When Zn2SSe (P-4m2) (+2.4% biaxial strain in the (110) plane) is calculated with PBE, the lowest q = 0 optical phonon frequency ν_opt (minus sign if imaginary) is 78.07 cm-1.
We ran PBEsol on Pt2Sn3 (P63/mmc, hexagonal) and found that its volume per atom is 21.4 Å^3/atom. Experimentally, Pt2Sn3 (P63/mmc) has a volume of 21.08 Å³/atom (diffraction).
When AlTaO4 (aluminium tantalate) (Cmc21, orthorhombic) (-0.75% biaxial strain in the (001) plane) is calculated with r2SCAN, the ΔE vs. the undeformed cell is 1.347 meV per atom and the half-trace of the in-plane stress tensor (compression negative) is -2.409 GPa.
When sphalerite zinc(II) selenide (+3.6% biaxial strain in the (001) plane) is calculated with WC, the electron band mass is 0.09 m0. When unstrained ZnSe (F-43m) is measured, the electron mass is 0.17 m_e.
When YSc4AlN6 (P4mm, tetragonal) (-1% biaxial strain in the (001) plane) is calculated with PBEsol, the lattice strain perpendicular to the (001) planes is 0.825 %.
We ran LDA on CuAu-ordered silver indium diselenide (P-4m2, tetragonal) (+3% biaxial strain in the (110) plane, other dimensions held) (remark: without LO-TO splitting) and found that its maximum zone-center phonon frequency (no LO-TO splitting) is 194 cm-1. When unstrained AgInSe2 (I-42d) is measured, the highest zone-centre phonon is 219 cm⁻¹ (single crystal, polarised far-infrared reflectivity at room temperature).
When CoFe2 (Fmmm) (-3% biaxial strain in the (001) plane, other dimensions held) is calculated with PBE (remark: doubtful), the density of states N(E) averaged over approximately EF ± 0.2 eV is 0.687 states/eV per atom.
When LiScCoH5 (P4/nmm, tetragonal) is calculated with PBE, the Hill-averaged shear modulus GH is 37.21 GPa, the modulus of elasticity (Hill average) is 89.30 GPa, the elastic stiffness coefficient c11 is 109.1 GPa, the elastic stiffness coefficient c12 is 40.66 GPa and the elastic stiffness coefficient c13 is 17.98 GPa.